YSc₅GaN₇ in Cm, biaxial ε_∥ = +2.4%, (001) plane by PET-OMAD-S+D3(BJ) (machine-learned potential) -> elastic strain energy 16.09 meV per atom, avg. in-plane stress (+ = tension) 9.232 GPa
CoNiSi₄ in P4/mmm, biaxial ε_∥ = -2.4%, (001) plane by MS2 -> theoretical energy band gap 0.00 eV
Bi₂STe₂ in R3m, 3 GPa by PBE+D3(BJ) -> theoretical minimum vertical band gap 0.487 eV; vs expt.: Bi2STe2 (R-3m) at ambient pressure: band gap = 0.22 eV (polycrystal, from the Seebeck coefficient against temperature)
NbNi₉Ga₂ in P4/mmm by LAK (remark: doubtful: the average over energy may be far from the value at the Fermi level itself, and can even change the other way) -> density of electronic states g(E) within roughly 0.4 eV on either side of the Fermi level 0.516 states/eV per atom
CoNiSnSi in P4mm, biaxial ε_∥ = -1%, (001) plane by AM05 -> Fermi-surface average of v_F 3.388 10⁵ m/s, elastic strain energy 1.174 meV per atom, avg. in-plane stress (+ = tension) -1.111 GPa
AgBiO₂ in P4mm, 3 GPa by DFT (PBEsol) -> theoretical energy band gap 0.00 eV
chromium(II) fluoride in P2₁/c by HSEsol -> theoretical energy band gap 3.65 eV
Sb3Ga3N4As2 in P3m1 by DFT (LDA) -> mean atomic volume 18.2 A^3/atom
Mg₄TeSeS₂ in Cm by MS2 -> theoretical minimum vertical band gap 2.605 eV
Bi₂Se in P-3m1, (10-10) biaxial strain, ε_∥ = +3%, ε_⊥ = 0 by GFN1-xTB (tight binding) (remark: doubtful: the cells may differ in a second way, such as a distortion that only some of them made, so their differences needn't come from the stated change) -> elastic strain energy -2.755 meV per atom, avg. in-plane stress (+ = tension) 2.005 GPa
In₂HfTaSi₂ in P-3m1 by LAK (remark: doubtful: it includes the strain energy of another functional's geometry) -> ΔE_f 0.31 eV atom⁻¹
V₄Ir₇Si₂ in Pbam by DFT (PBE) -> mean atomic volume 14.1 A^3/atom
ScN in P63mc, on the lattice of GaN by DFT (PBE) -> mean nearest-neighbour distance 1.962 Å, mean distance between the scandium site and the 4 closest atoms 1.970 Å
mercury indium sulfide in P-42m by DFT (r2SCAN) -> mean atomic volume 26.1 A^3/atom; vs expt.: HgIn2S4 (Fd-3m): volume = 22.57 Å³/atom (diffraction)
cubic lead titanate in Pm-3m, initial space group: Pm-3m by PET-OMat-S (machine-learned potential) -> mean atomic volume 12.5 A^3/atom; vs expt.: PbTiO3 (P4mm): volume = 12.67 Å³/atom (158 K, diffraction)
rock-salt InAs in Fm-3m, +1.6% biaxial strain in the (111) plane by DFT (LDA) -> density of electronic states g(E) within roughly 0.2 eV on either side of the Fermi level 0.534 states/eV per atom, Fermi-surface average of v_F 8.833 10⁵ m/s, elastic strain energy 3.627 meV per atom, avg. in-plane stress (+ = tension) 1.569 GPa